{"formula": "ordered Mg0.25Hg0.75Se0.75Te0.25", "sg": "P3m1", "case": "+3% (11-20) biaxial strain", "xc": "PET-MAD-S 1.6+D3(BJ) (machine-learned potential)", "atomic volume [Å3/atom]": 31}
{"formula": "Al8PAs5Sb2", "sg": "R3m", "xc": "DFT (PBEsol)", "reciprocal of the direction-averaged inverse hole effective mass [m₀]": 0.272}
{"formula": "SrS (strontium monosulfide)", "sg": "Pm-3m", "case": "under an applied pressure of 1.5 GPa", "xc": "DFT-LDA", "average electron effective mass [m₀]": 0.33}
{"formula": "Ba2MgSeO6", "sg": "Fm-3m", "case": "+2.4% (001) biaxial strain", "xc": "revTPSS", "median optical transition energy [eV]": 8.846, "strain energy per atom [meV per atom]": 8.262, "avg. in-plane stress (+ = tension) [GPa]": 4.325}
{"formula": "Hf6Bi2P", "sg": "P-62m", "xc": "DFT-LDA", "remark": "doubtful: it includes the strain energy of another functional's geometry", "E_form [eV per atom]": -0.5}
{"formula": "Zn4NiAuGa2", "sg": "P4/mmm", "case": "cell parameters taken from Zn4NiCuGa2", "xc": "DFT (PBEsol)", "DOS near EF (about ±0.2 eV) [states/eV per atom]": 0.343}
{"formula": "Au2InSb", "sg": "P-1", "xc": "PET-OMat-S (machine-learned potential)", "polycrystalline shear wave velocity [km s⁻¹]": 1.184, "Debye temperature ΘD from the average sound velocity [K]": 140.3}
{"formula": "double perovskite Ba2CoMoO6", "xc": "MACE-MPA-0 (machine-learned potential)", "incompressibility [GPa]": 110}
{"formula": "HfGe2SSe5", "sg": "Cm", "xc": "DFT-LDA", "DOS near EF (about ±0.2 eV) [states/eV per atom]": 0.250}
{"formula": "Ta6VRu", "sg": "I4/mmm", "xc": "PET-MAD-S 1.6 (machine-learned potential)", "remark": "without LO-TO splitting", "maximum zone-center phonon frequency (no LO-TO splitting) [1/cm]": 228}
{"formula": "In2Al4AsPSb4", "sg": "Cm", "case": "+1.12% [001]/[010] shear strain", "xc": "hybrid DFT (HSE06)", "calculated direct band gap [eV]": 0.304}
{"formula": "Al3Ni4", "sg": "I4/mmm", "case": "cell parameters taken from Ti3Ni4", "xc": "DFT-LDA", "DOS near EF (about ±0.2 eV) [states/eV per atom]": 0.662}
{"formula": "Na2Hg2CaBi2", "sg": "R-3m", "xc": "hybrid DFT (HSE06)", "E_form [eV per atom]": -0.4}
{"formula": "Zn3V2O8", "sg": "R-3m", "case": "-2% biaxial strain in the (0001) plane", "experiment": "unstrained Zn3V2O8 (Cmce): band gap 2.96 eV (powder, UV-vis absorption edge with integrating sphere)", "xc": "hybrid DFT (HSE06)", "calculated bandgap [eV]": 4.5}
{"formula": "TiAu6Sn", "sg": "C2/m", "xc": "DFT (PBEsol)", "atomic volume [Å3/atom]": 18}
{"formula": "ordered Mg0.5Cd0.25Zn0.25S", "sg": "P3m1", "case": "P3m1 chemical order, 10% hetero-pairs", "xc": "PBEsol+D3(BJ)", "remark": "doubtful: it includes the strain energy of another functional's geometry", "E_form [eV per atom]": -1.1}
{"formula": "CaS2C2O6F6", "sg": "R-3", "case": "+1.2% (0001) biaxial strain", "xc": "r2SCAN+D3(BJ)", "average distance from each atom to its closest neighbor [Å]": 1.449, "d_min(F–first shell) [Å]": 1.341, "longest F–X distance (X = first-shell neighbor) [Å]": 1.341, "strain along the (0001) plane normal [%]": -0.664}
{"formula": "TiMo2TaS8", "sg": "P-6m2", "case": "+1.6% uniaxial strain along [1-100]", "xc": "r2SCAN+D3(BJ)", "mean strain normal to the load axis [%]": -0.324}
{"formula": "BeCd3S2Te2", "sg": "R3m", "xc": "HISS", "atomic volume [Å3/atom]": 27}
{"formula": "C18H10Cl2O2Se2", "sg": "P21/c", "xc": "rVV10", "atomic volume [Å3/atom]": 11}
{"formula": "C8H6N2O2Se4", "sg": "P-1", "case": "+1.6% equibiaxial strain in (100), other strain components zero", "xc": "DFT-LDA", "calculated direct band gap [eV]": 0.715}
{"formula": "ordered Cd0.6Mg0.4Se0.8Te0.2", "sg": "R3m", "xc": "r2SCAN+rVV10", "atomic volume [Å3/atom]": 29}
{"formula": "Ba4Mg4AsP3O2", "sg": "Amm2", "xc": "DFT (r2SCAN)", "atomic volume [Å3/atom]": 23}
{"formula": "GeSi8C", "sg": "R3m", "xc": "DFT (r2SCAN)", "volumetric mass density [g/cm^3]": 2.787, "average distance from each atom to its closest neighbor [Å]": 2.225, "unit-cell parameter a [Å]": 3.728, "lattice constant c [Å]": 45.93, "average distance from the Ge site to its 4 nearest neighbors [Å]": 2.343}